Hf4N5Rb in R-3m, rhombohedral / HSE06 / calculated VBM–CBM gap: 0.00 eV
HNOW in P3m1, trigonal / HSE06 / calculated VBM–CBM gap: 2.16 eV
ordered BeSe0.5S0.5 in I-42d, tetragonal / r2SCAN / calculated VBM–CBM gap: 3.28 eV
Al8AuBi23O48 in Pm, monoclinic / r2SCANh / calculated VBM–CBM gap: 2.66 eV
NbO4Y in I4_1/amd, tetragonal / HSE06 / calculated VBM–CBM gap: 5.68 eV; vs lab value: NbO4Y (monoclinic fergusonite, C2/c): band gap = 4.56 eV (powder, 300 K, diffuse reflectance)
Gd2V2O2Se3 in C2/m / HSE06 / calculated VBM–CBM gap: 2.45 eV
Y23AgAl8O48 in P1 / HSE06 / calculated VBM–CBM gap: 2.14 eV
Na2O4SiZn in Pc, monoclinic / DD-r2SCANH with spin-orbit coupling / calculated VBM–CBM gap: 7.33 eV
ordered Hg0.4Cd0.6Se0.2S0.8 in I-4m2, tetragonal / an optimally tuned hybrid with spin-orbit coupling / calculated VBM–CBM gap: 1.36 eV
BHf3N in R-3m, rhombohedral / r2SCAN / calculated VBM–CBM gap: 0.00 eV
Al7IrO48W12 in P1, triclinic / HSE06 / calculated VBM–CBM gap: 1.68 eV
Na6WN4 in P63mc / HSE06 / calculated VBM–CBM gap: 2.68 eV